crystal & symmetry & system & theory & calculated widest gap near the Fermi level [eV] & calculated gap between filled and empty levels [eV] & lab value \\
\hline
orthorhombic Cu$_2$GaAlO$_4$ & Pmma & neutral gallium-on-copper antisite (site 2 of 2), 32-atom host supercell & HSE06 & 1.305 & 1.305 & undoped CuAl0.5Ga0.5O2 (alloy, R-3m): band gap 2.84 eV (optical absorption) \\